First-principles data

Compound	Symmetry	Case	Theory	Result	measured
hexagonal UCoGa	No. 189	substitutional Hg impurity at the Ga site, 11.1% Hg doping	PBEsol	cell length a 6.474 Å; c-axis length 3.964 Å; average distance from the dopant site to its 12 nearest neighbors 2.896 Å; per-atom volume change ΔV/V0 1.636 %	-
monoclinic CuBSe₂	No. 12	substitutional As impurity at the Se site (4-fold site), substitution level 1/16	r2SCAN	cell length a 10.05 Å; b-axis lattice constant 7.287 Å; c-axis length 4.093 Å; average distance from the dopant site to its 2 nearest neighbors 2.080 Å; per-atom volume change ΔV/V0 0.283 %	-
rhombohedral aluminium carbide	-	substitutional W impurity at the Al site (4-fold site), substitution level 1/28	r2SCAN	cell length a 3.352 Å; c-axis length 24.84 Å; average distance from the dopant site to its 4 nearest neighbors 2.133 Å; per-atom volume change ΔV/V0 0.462 %	-
tetragonal MgLa₂Pd₂	No. 127	-	r2SCAN	cell length a 7.896 Å; c-axis length 4.022 Å	a = 7.821, c = 4.075 Å (Mo2FeB2 type)
Bi2SbGaTe6	-	S substituting for Te (site 5 of 6) in a sheet, 1 in 12	r2SCAN	cell length a 4.192 Å; b-axis lattice constant 7.481 Å; thickness between the outermost atoms 7.831 Å; average distance from the dopant site to its 3 nearest neighbors 2.765 Å; areal strain based on area per atom -1.108 %	-
trigonal LaYZn₂In₂	No. 164	-	r2SCAN	cell length a 4.663 Å; c-axis length 7.746 Å; mass density 6.695 g/cc; average nearest-neighbor distance 2.889 Å; minimum distance between any two atoms 2.699 Å	-
tetragonal ZrTi₃Au₄	No. 99	substitutional Hf impurity at the Zr site, substitution level 1/4	r2SCAN	cell length a 4.784 Å; c-axis length 6.152 Å; average distance from the dopant site to its 14 nearest neighbors 3.039 Å; per-atom volume change ΔV/V0 -0.224 %	-
tetragonal Ti₄MnRh₃	No. 123	substitutional Ru impurity at the Rh site (next to 1 Mn, 5 Rh and 8 Ti), substitution level 1/12	r2SCAN	cell length a 3.064 Å; c-axis length 12.14 Å; average distance from the dopant site to its 14 nearest neighbors 2.830 Å; per-atom volume change ΔV/V0 0.069 %	-
monoclinic Ta₂PdS₆	No. 12	-	r2SCAN+D3(BJ)	cell length a 11.84 Å; b-axis lattice constant 3.276 Å; c-axis length 9.963 Å; angle between the a and c axes of the conventional cell 115.5 °	a = 11.787, b = 3.272, c = 9.971 Å (diffraction, on the paper's own axes)
rhombohedral Ga₃Al₅P₂As₆	No. 160	substitutional In impurity at the Al site (site 4 of 5), substitution level 1/15	r2SCAN	cell length a 3.988 Å; c-axis length 78.18 Å; average distance from the dopant site to its 4 nearest neighbors 2.594 Å; per-atom volume change ΔV/V0 0.960 %	-
LaCu2BiO2Se2	P4mm	S substituting for Se (site 2 of 2), 1 in 8	r2SCAN	cell length a 3.985 Å; c-axis length 8.855 Å; average distance from the dopant site to its 4 nearest neighbors 2.403 Å; per-atom volume change ΔV/V0 -0.914 %	-
rhombohedral Cu₂CoTi₃S₈	No. 166	substitutional Br impurity at the S site (next to 1 Cu and 3 Ti), substitution level 1/16	r2SCAN	cell length a 7.032 Å; c-axis length 17.30 Å; average distance from the dopant site to its 4 nearest neighbors 2.670 Å; per-atom volume change ΔV/V0 2.293 %	-